Calculated properties

Calculations on orthorhombic palladium disulfide (space group Pbca) with BLYP (remark: it relaxed far from the starting structure) yield a heat of formation of -0.29 eV/atom. Measurements on it find a formation enthalpy of -78 kJ/mol, or -0.27 eV per atom (give or take 0.044, at 298 K).
With PBE0, we obtain for W18O49 (violet tungsten oxide) (space group P2/m) a lattice parameter along the a axis of 14.026 Å, a b-axis lattice constant of 3.769 Å, a lattice constant c of 17.687 Å and a unit cell parameter beta of 110.58 degrees. Experimentally, it has a = 18.329, b = 3.784, c = 14.037 Å (polycrystal, powder X-ray diffraction, on the paper's own axes).
With rVV10, we obtain for 312 MAX phase Ti3GeC2 a lattice parameter along the a axis of 3.116 Å and a lattice constant c of 17.942 Å. As measured, Ti3GeC2 (P63/mmc) has a = 3.07, c = 17.76 Å.
With rVV10, we obtain for SrB4O7 (strontium tetraborate) (space group Pmn21) a heat of formation of -2.74 eV/atom. In experiments on it, the formation enthalpy is -2.8783 eV/atom (orthorhombic, 298 K).
With evGW0, we obtain for vacancy-ordered double perovskite rubidium hexabromotellurate (r2SCAN+rVV10 optimized structure) a computed E_g (direct) of 3.83 eV.
With PBE+U, we obtain for Mo2S3 (molybdenum sesquisulfide) (space group P21/m) a cell volume per atom of 21.0 Å^3/atom. Experimentally, it has a volume of 16.48 Å³/atom (diffraction).
With GGA-PBE, we obtain for α-strontium metatantalate a cell volume per atom of 13.5 Å^3/atom. Experiment gives it a volume of 13.12 Å³/atom (diffraction).
Calculations on Heusler Mn2VGa (space group Fm-3m) with BEEF-vdW yield a cell volume per atom of 12.4 Å^3/atom. As measured, Mn2VGa (Fm-3m) has a volume of 14.15 Å³/atom (diffraction).
With GGA-PBEsol, we obtain for rhombohedral cesium germanium bromide a heat of formation of -1.12 eV/atom.
With B3LYP, we obtain for YInO3 (yttrium indium oxide) (space group P63cm) (remark: of the electrons alone, at long wavelengths) an optical index n of 1.95 and a birefringence Δn of 0.0383.
With HSE06+D3, we obtain for 1T-vanadium diselenide a cell volume per atom of 19.0 Å^3/atom.
With r²SCANh, we obtain for Pb2(VO)3(SeO3)5 (space group Pnma) a site-resolved spin magnetic moment of V of 0.72 Bohr magnetons.
Calculations on BaSnS2 (space group P21/c) with MS2 yield a heat of formation of -1.43 eV/atom.
With BEEF-vdW, we obtain for Fe2(SeO3)3 (ferric selenite) (space group P63/m) a cell volume per atom of 15.5 Å^3/atom. In the lab, Fe2(SeO3)3 (P63/m) shows a volume of 14.04 Å³/atom (293 K, diffraction).
With AFQMC, under hydrostatic pressure, we obtain for rock-salt magnesium sulfide (using the r²SCAN-relaxed structure) (remark: in a supercell of 8 atoms, carried to the infinite crystal by the RPA) a bulk modulus B of 82 GPa. Measurements on it find a bulk modulus of 78.9 GPa (powder, high-pressure equation of state).
Calculations on La4Cu6MnS10 (space group P-1) with LDA yield a lattice parameter along the a axis of 6.395 Å, a b-axis lattice constant of 7.157 Å, a lattice constant c of 8.629 Å, a lattice angle α of 83.30 degrees, a unit cell parameter beta of 74.18 degrees and a γ of 89.83 degrees.
Calculations on YbP (space group Fm-3m) with GGA-PBE yield a lattice parameter along the a axis of 5.615 Å. In experiments on YbP (Fm-3m), a = 5.555 Å (NaCl type).
Calculations on zinc-blende copper(I) chloride (space group F-43m) with MS2 yield a modulus of elasticity in shear (isotropic) of 8.01 GPa, an aggregate Young's modulus of 22.9 GPa, an aggregate Poisson's ratio of 0.430, an elastic tensor component C11 of 61.2 GPa, an elastic tensor component C12 of 51.2 GPa and an elastic tensor component C13 of 51.2 GPa. When CuCl (F-43m) is measured, the shear modulus is 8.78 GPa (zincblende, Hill average from single-crystal stiffnesses, ultrasonic pulse), the Young's modulus is 24.8 GPa, the Poisson's ratio is 0.396 (zincblende, Hill average from single-crystal stiffnesses, ultrasonic pulse), the C11 is 45.4 GPa (sphalerite) and the C12 is 36.3 GPa (cubic, single crystal, 298 K).
Calculations on Y5Pb3 (space group P63/mcm) with PBE0 yield a cell volume per atom of 29.2 Å^3/atom.
With optB86b-vdW, we obtain for Mn5Si3-type Y5Si3 a heat of formation of -0.77 eV/atom.
With vdW-DF2, we obtain for EuZn2P2 (space group P-3m1) a net magnetic moment μ of 1.39 Bohr magnetons per atom. In the lab, it shows a saturation moment per atom of 1.36 μB (trigonal CaAl2Si2-type, single crystal, 2 K, SQUID magnetisation isotherm).
Calculations on CoGa3 (space group P42/mnm) with HSE yield a site-resolved spin magnetic moment of Co of 0.00 Bohr magnetons.
With r²SCAN0, we obtain for rock-salt sodium fluoride an ε_inf of 1.75. In experiments on NaF (Fm-3m), the electronic permittivity is 1.75.
With vdW-DF-cx, we obtain for EuCdGeSe4 (space group Ama2) (remark: in its own antiferromagnetic order) a net magnetic moment μ of 0.00 Bohr magnetons per atom.